* ZnSO4 in Pna2_1: hybrid DFT (HSE06) calculated Eg 6.28 eV
* GaTaO4 in I4_1md: r2SCANh calculated Eg 3.84 eV [measured: GaTaO4 (P2/c): band gap = 4.61 eV (powder, diffuse reflectance)]